DFT results

When neutral interstitial N (N$_{\mathrm{i}}$) in CaP$_{4}$Ru$_{6}$ [P-6m2] (supercell size: 33 atoms, reference: pure elements) is calculated with PBEsol, the E$_{f}$ is 1.55 eV.
When a Hg-on-Mg substitution (Hg$_{\mathrm{Mg}}$) in ordered Mg$_{0.25}$Cd$_{0.25}$Zn$_{0.5}$Se [Pmm2] (substituted fraction x = 1/4) is calculated with PBEsol, the calculated largest gap near E$_{F}$ is 0.964 eV and the calculated ε(lowest unoccupied) − ε(highest occupied) is 0.964 eV.
When the (110) face of S$_{4}$V$_{3}$ [C2/m] (6.1 Å thick film) is calculated with PBEsol+SOC (remark: not the ground state), the surface energy σ is 1.06 J m⁻².
We ran N12 on the (110) face of AgCu$_{2}$Zn$_{3}$ [P4/mmm] (4.0 Å thick film) (remark: doubtful) and found that its D(E) averaged from about 0.2 eV below to about 0.2 eV above E$_{F}$ is 0.376 states/eV per atom.
We ran r2SCAN on Bi$_{3}$SbSeTe$_{5}$ [Imm2] (remark: doubtful: the cell and its end members may not have kept one structure) and found that its mixing energy relative to Sb$_{4}$SeTe$_{5}$ and Bi$_{4}$SeTe$_{5}$ in the Imm2 structure is -1.051 meV per atom.
We ran r2SCAN on a neutral Fe-on-Co antisite defect (Fe$_{\mathrm{Co}}$) in Co$_{4}$CuFeSe$_{8}$ [I-4m2] (28-site supercell) (remark: not the ground state) and found that its D(E) averaged from about 0.4 eV below to about 0.4 eV above E$_{F}$ is 0.373 states/eV per atom, its spin polarization P close to the Fermi level is -11.43 %, its total spin magnetic moment of the cell is 9.531 Bohr magnetons and its maximum local spin moment is 3.179 Bohr magnetons.
When a neutral Cu-site vacancy (V$_{\mathrm{Cu}}$) in PMCA Cu$_{2}$S$_{4}$SnZn (supercell size: 32 atoms, reference: pure elements) is calculated with mBEEF (remark: doubtful: it includes the strain energy of another functional's geometry), the E$_{f}$ is 0.69 eV.
When Ge$_{3}$Hf$_{5}$ [P6$_{3}$/mcm] is calculated with r2SCAN, the D(E) averaged from about 0.4 eV below to about 0.4 eV above E$_{F}$ is 0.457 states/eV per atom.
Measurements on undoped O7Sr2Ta2 (Cmcm) find a band gap of 4.6 eV. We ran HISS on a Cl-on-O substitution (Cl$_{\mathrm{O}}$) (3-fold site) in O$_{7}$Sr$_{2}$Ta$_{2}$ [C2/m] (substituted fraction x = 1/21) and found that its calculated largest gap near E$_{F}$ is 3.652 eV, its calculated ε(lowest unoccupied) − ε(highest occupied) is 2.677 eV and its total spin magnetic moment of the cell is 1 Bohr magnetons.
When the (100) face of HfN$_{2}$OZr [I4mm] (6.0 Å thick film) is calculated with TM, the EA is 2.15 eV.
When Ba$_{2}$Li$_{2}$S$_{5}$Zr [C2/m] is calculated with HSE06, the calculated band gap is 1.93 eV.
When a neutral Ir interstitial in Sr2IrGe [Amm2] (32-atom cell, from the pure elements) is calculated with OFR2 (remark: doubtful: it includes the strain energy of another functional's geometry), the E$_{f}$ is 1.40 eV.
We ran r2SCAN on the (11-20) face of CdCl$_{6}$InTi [P312] (9.9 Å thick film) and found that its maximum local spin moment is 0.866 Bohr magnetons.
We ran PET-OMAD-S (machine-learned potential) on the (010) surface of PbCd3S4 [Cm] (10.5 Å film) and found that its surface energy σ is 0.34 J m⁻².
We ran PBEsol on a (001) film of BaBi$_{2}$Sn (thickness ≈ 9 Å, indices referred to the ordered cell, As substituted for the outermost Bi) (remark: doubtful: the cells may differ in a second way, such as a distortion that only some of them made, so their differences needn't come from the stated change) and found that its electron work function is 3.79 eV.
We ran r2SCAN+SOC on an In-on-Al substitution (In$_{\mathrm{Al}}$) in MoSi2-type AlAu$_{2}$ (substituted fraction x = 1/9) (remark: doubtful: it includes the strain energy of another functional's geometry) and found that its substitutional energy is 0.86 eV.
We ran PET-OMat-S (machine-learned potential) on Co$_{2}$LaLu$_{3}$Sn$_{5}$ [Cm] and found that its bulk modulus B$_{0}$ is 72 GPa.
We ran r2SCAN on Ti substituting for Hf in Hf3N [R-3c] (1 in 24) and found that its D(E) averaged from about 0.4 eV below to about 0.4 eV above E$_{F}$ is 0.604 states/eV per atom.
When an Al-on-Si substitution (Al$_{\mathrm{Si}}$) (next to 10 Mo) in ordered W$_{0.5}$Mo$_{4.5}$Ge$_{2}$Si [P1] (substituted fraction x = 1/4) is calculated with r2SCAN, the D(E) averaged from about 0.4 eV below to about 0.4 eV above E$_{F}$ is 0.576 states/eV per atom.
We ran SevenNet-0 (machine-learned potential) on ordered Cd$_{0.8}$Hg$_{0.2}$O [I4/m] and found that its bulk modulus B$_{0}$ is 128 GPa.
We ran PET-OMat-S (machine-learned potential) on a neutral Co vacancy in BaMg2LaCo [P4/mmm] (30-atom cell, from the pure elements) and found that its E$_{f}$ is 0.23 eV.
We ran BLYP on the (100) face of CoFeRh$_{2}$ [I-4m2] (7.3 Å thick film) and found that its D(E) averaged from about 0.2 eV below to about 0.2 eV above E$_{F}$ is 1.542 states/eV per atom, its spin polarization P close to the Fermi level is -12.84 % and its maximum local spin moment is 3.085 Bohr magnetons.
When a Cd-on-Ca substitution (Cd$_{\mathrm{Ca}}$) in Ca$_{2}$CuO$_{3}$ [Immm] (substituted fraction x = 1/10) is calculated with SevenNet-l3i5 (machine-learned potential), the substitutional energy is 4.11 eV.
We ran PET-OMAD-S (machine-learned potential) on ScTi2PtN [I4/mcm] and found that its V/N is 14.1 Å³/atom.